Calculated properties

Compound & Space group & experiment & Functional & Result \\
\hline
Ca$_{2}$CdAs$_{2}$ & Cmc2$_{1}$ & volume 25.44 Å³/atom (296 K, diffraction) & DFT (r2SCAN) & volume 25.5 Å³/atom \\
M'-YTaO4 & P2/c & YTaO4 (P2/c): Young's modulus 182 GPa (film, nanoindentation) & DFT (r2SCAN) & shear modulus 76 GPa; Young's modulus 197 GPa \\
TlLaTe$_{4}$ & P4/nbm & - & r²SCAN+rVV10 & density 6.79 g/cm³; cohesive energy 3.67 eV/atom \\
Ga2GeO4 & Ama2 & - & TASK & calculated excess of the least direct gap over the band gap in TASK 0.07 eV \\